Simulation summary

crystal  space group  system  experimental value  theory  remark  result
CuZn$_{5}$O$_{6}$  Cm  -  -  BLYP  -  calculated electronic band gap 0.00 eV
hexagonal rhenium diboride  P6$_{3}$/mmc  at 2 GPa  ReB2 (P63/mmc) at ambient pressure: volume = 9.08 Å³/atom (diffraction)  LAK  -  V/N 9.2 Å³/atom
Fe3Co8Pd  P2/m  +2% biaxial strain in the (010) plane  -  PBEsol  -  distance from Pd to its farthest first-shell neighbor 2.597 Å; strain perpendicular to the (010) plane -2.644 %
SrInVO$_{4}$  I4mm  at 7.5 GPa  -  WC  doubtful: the cells may be in different spin or electronic states, so their differences needn't come from the stated change  DOS near E$_{F}$ (about ±0.2 eV) 0.372 states/eV per atom
IrCuF$_{8}$  Imm2  -  -  PET-OMat-S+D3(BJ) (machine-learned potential)  -  V/N 13.5 Å³/atom
GaP (gallium(III) phosphide)  -  -  Knoop hardness = 964 kgf/mm² (zincblende), longitudinal speed of sound = 6.3 km/s, transverse speed of sound = 3.75 km/s, Debye temperature = 446 K (300 K)  PET-MAD-S 1.6 (machine-learned potential)  -  Vickers hardness H$_{V}$ from an empirical formula 7.506 GPa; longitudinal sound speed in the polycrystalline material 5.909 km s⁻¹; transverse elastic wave velocity in the polycrystal 3.467 km s⁻¹; Debye temperature Θ$_{D}$ from the average sound velocity 420.0 K
R8 silicon  -  -  Si (Fd-3m): volume = 20.02 Å³/atom (diffraction)  PBE  -  V/N 18.2 Å³/atom
Cu2YGaS4  I-4  -  -  PBEsol  -  electron band mass 0.27 m₀
CrAlC  R$\bar{3}$m  -  -  rev-vdW-DF2  -  DOS near E$_{F}$ (about ±0.2 eV) 0.807 states/eV per atom
perovskite rubidium manganese trifluoride  -  -  -  MS2  -  calculated electronic band gap 3.04 eV
Y$_{3}$AlN$_{4}$  P3m1  on the lattice of In3AlN4  -  HSEsol  -  calculated min. direct gap 3.835 eV
Ag$_{2}$MnSn  Fm$\bar{3}$m  on the lattice of Ni2MnSn  -  PBEsol  -  average nearest-neighbor distance 2.582 Å; average of the 8 shortest interatomic distances from the Ag site 2.582 Å
Li2CuBi  Fm-3m  -  -  LDA  -  DOS near E$_{F}$ (about ±0.2 eV) 0.331 states/eV per atom; mean carrier speed at the Fermi energy 7.350 10⁵ m/s
CdCl2-type nickel dichloride  -  -4.5% biaxial strain in the (0001) plane  unstrained NiCl2 (R-3m): ordered moment = 2.11 μB (for Ni)  B3LYP  -  maximum site-projected spin moment 1.561 μB
LiNbO$_{3}$ (LN)  C2/m  +0.5% uniaxial strain along [010]  -  r2SCAN+rVV10  doubtful  directionally averaged hole effective mass (harmonic mean) 1.472 m₀
InGaBSb3  P3m1  -  -  PET-OMAD-S (machine-learned potential)  without LO-TO splitting  top zone-centre optical mode 529 1/cm